Within r2SCAN meta-GGA, In2CdTe2 [#11] is found to have a density of states within about 0.2 eV of the Fermi energy of 0.328 states/eV per atom.
Within HSE06 hybrid DFT, β-zirconium monosilicide [#63] (-2% [001] uniaxial strain) is found to have a density of states within about 0.2 eV of the Fermi energy of 0.221 states/eV per atom, a mean Fermi velocity ⟨vF⟩ of 5.795 10⁵ m/s, an energy difference ΔE with respect to the unstrained lattice of 4.259 meV atom⁻¹ and a uniaxial stress (+ tensile, − compressive) of -3.981 GPa.
NpPd2Si2 [#139] was studied in PBEsol+SOC (remark: not the ground state), where its density of states within about 0.2 eV of the Fermi energy equals 1.553 states/eV per atom, its largest local magnetic moment (spin contribution) equals 3.089 μ_B and its magnitude of the largest atomic orbital magnetic moment equals 3.131 μ_B.
PtAu5 [#189] (-3% [1-100] uniaxial strain) was studied in HSE06 hybrid DFT, where its density of states within about 0.2 eV of the Fermi energy equals 0.249 states/eV per atom.
VAg2 [#71] was studied in HISS (remark: not the ground state; doubtful), where its density of states within about 0.2 eV of the Fermi energy equals 0.515 states/eV per atom and its mean Fermi velocity ⟨vF⟩ equals 4.388 10⁵ m/s.
CaRuPtSi2 [#119] was studied in DFT-LDA, where its density of states within about 0.2 eV of the Fermi energy equals 0.315 states/eV per atom.
Mn2Ir [C2/m] (at 9 GPa) was studied in BEEF-vdW, where its density of states within about 0.2 eV of the Fermi energy equals 0.999 states/eV per atom.
Within MS-B86bl, Ru4Cu [#71] is found to have a density of states within about 0.2 eV of the Fermi energy of 1.002 states/eV per atom.
TaRuCo2 [#139] was studied in WC, where its density of states within about 0.2 eV of the Fermi energy equals 0.810 states/eV per atom and its mean Fermi velocity ⟨vF⟩ equals 3.025 10⁵ m/s.
TlInTe [#12] was studied in DFT (PBEsol), where its density of states within about 0.2 eV of the Fermi energy equals 0.161 states/eV per atom.
Ta2WCo5 [Pmmm] (at 8 GPa) was studied in DFT (PBEsol), where its density of states within about 0.2 eV of the Fermi energy equals 0.933 states/eV per atom.
Within HSE06 hybrid DFT, Ta2IrAl5 [C2/m] (+3.6% uniaxial strain along [010], other dimensions held) is found to have a density of states within about 0.2 eV of the Fermi energy of 0.424 states/eV per atom, an energy difference ΔE with respect to the unstrained lattice of 17.28 meV atom⁻¹ and a uniaxial stress (+ tensile, − compressive) of 9.153 GPa.
Ca2ScCu4Ge3 [#115] was studied in SCAN, where its density of states within about 0.2 eV of the Fermi energy equals 0.395 states/eV per atom.
Within WC, V5W2Cr [I4/mmm] (at 12 GPa) is found to have a density of states within about 0.2 eV of the Fermi energy of 1.054 states/eV per atom.
Ni3Al5 [#12] was studied in DFT (PBEsol), where its density of states within about 0.2 eV of the Fermi energy equals 0.327 states/eV per atom.
Au6InSb [#139] was studied in DFT-LDA, where its density of states within about 0.2 eV of the Fermi energy equals 0.295 states/eV per atom.
Within DFT (PBEsol), SbBPAs [#160] is found to have a density of states within about 0.2 eV of the Fermi energy of 0.231 states/eV per atom and a mean Fermi velocity ⟨vF⟩ of 12.80 10⁵ m/s.
Zr2PtPdGa2 [#187] was studied in optB88-vdW, where its density of states within about 0.2 eV of the Fermi energy equals 0.570 states/eV per atom.
Fe3RhSi4 [R3] was studied in vdW-DF-cx, where its density of states within about 0.2 eV of the Fermi energy equals 0.763 states/eV per atom, its spin polarization around the Fermi energy equals 18.81 % and its largest local magnetic moment (spin contribution) equals 0.478 μ_B.
Within optB88-vdW, NbMoAuAl5 [#25] is found to have a density of states within about 0.2 eV of the Fermi energy of 0.348 states/eV per atom.
Within revTPSS, CoIrSi [#194] is found to have a density of states within about 0.2 eV of the Fermi energy of 0.649 states/eV per atom.
Within r2SCAN meta-GGA, Rh3Ag2In [#123] is found to have a density of states within about 0.2 eV of the Fermi energy of 0.762 states/eV per atom, a spin polarization around the Fermi energy of -52.40 %, an arithmetic mean of the Voigt and Reuss shear moduli of 47.83 GPa, a modulus of elasticity (Hill average) of 130.5 GPa, a C11 of 181.2 GPa and a C12 of 155.2 GPa.
FeCoPt5 [#160] was studied in optPBE-vdW, where its density of states within about 0.2 eV of the Fermi energy equals 1.028 states/eV per atom, its spin polarization around the Fermi energy equals -24.53 % and its largest local magnetic moment (spin contribution) equals 2.931 μ_B.
Within optB88-vdW, MgIrRhAl [#216] (ε_biax = +3% in the (001) plane, all other strains zero) is found to have a density of states within about 0.2 eV of the Fermi energy of 0.298 states/eV per atom, a mean Fermi velocity ⟨vF⟩ of 8.528 10⁵ m/s, an energy difference ΔE with respect to the unstrained lattice of 28.93 meV atom⁻¹ and an average in-plane normal stress (+ tensile, − compressive) of 10.13 GPa.
Within WC, silicon ditelluride [#140] is found to have a density of states within about 0.2 eV of the Fermi energy of 0.456 states/eV per atom.
NaCl-type indium(III) phosphide was studied in DFT (PBEsol), where its density of states within about 0.2 eV of the Fermi energy equals 0.526 states/eV per atom, its mean Fermi velocity ⟨vF⟩ equals 7.596 10⁵ m/s, its arithmetic mean of the Voigt and Reuss shear moduli equals 39.48 GPa, its modulus of elasticity (Hill average) equals 102.7 GPa, its C11 equals 173.4 GPa and its C12 equals 42.37 GPa. When InP (F-43m) is measured, the shear modulus is 34.3 GPa (isotropic average of measured elastic constants) and the Young's modulus is 89 GPa.
TiRhCoZn [#216] was studied in r2SCAN meta-GGA, where its density of states within about 0.2 eV of the Fermi energy equals 0.163 states/eV per atom, its mean Fermi velocity ⟨vF⟩ equals 3.845 10⁵ m/s, its arithmetic mean of the Voigt and Reuss shear moduli equals 95.87 GPa, its modulus of elasticity (Hill average) equals 248.8 GPa, its C11 equals 308.7 GPa and its C12 equals 153.3 GPa.
W2GeSn3 [#8] ([010]–[001] shear strain: +2.25%) was studied in r2SCAN meta-GGA, where its density of states within about 0.2 eV of the Fermi energy equals 0.212 states/eV per atom, its energy difference ΔE with respect to the unstrained lattice equals 3.957 meV atom⁻¹ and its τ equals 3.048 GPa.
NiSc [Pm-3m] was studied in DFT-LDA, where its density of states within about 0.2 eV of the Fermi energy equals 0.622 states/eV per atom and its mean Fermi velocity ⟨vF⟩ equals 6.269 10⁵ m/s.
YCoIr4 [#65] was studied in r2SCAN+rVV10, where its density of states within about 0.2 eV of the Fermi energy equals 1.250 states/eV per atom.
Within DFT (PBEsol), Pt2NiGa [#123] is found to have a density of states within about 0.2 eV of the Fermi energy of 0.932 states/eV per atom, a mean Fermi velocity ⟨vF⟩ of 2.741 10⁵ m/s, an arithmetic mean of the Voigt and Reuss shear moduli of 88.15 GPa, a modulus of elasticity (Hill average) of 234.7 GPa, a C11 of 330.2 GPa and a C12 of 193.5 GPa.
quaternary Heusler CrFeCoGe [F-43m] (+0.8% biaxial strain in the (001) plane) was studied in DFT-LDA, where its density of states within about 0.2 eV of the Fermi energy equals 0.785 states/eV per atom, its mean Fermi velocity ⟨vF⟩ equals 1.339 10⁵ m/s, its spin polarization around the Fermi energy equals 96.90 %, its largest local magnetic moment (spin contribution) equals 1.580 μ_B, its magnetocrystalline anisotropy energy (positive for an easy axis) equals -0.016 meV atom⁻¹ and its magnetocrystalline anisotropy energy density (positive for an easy axis) equals -0.232 MJ/m³.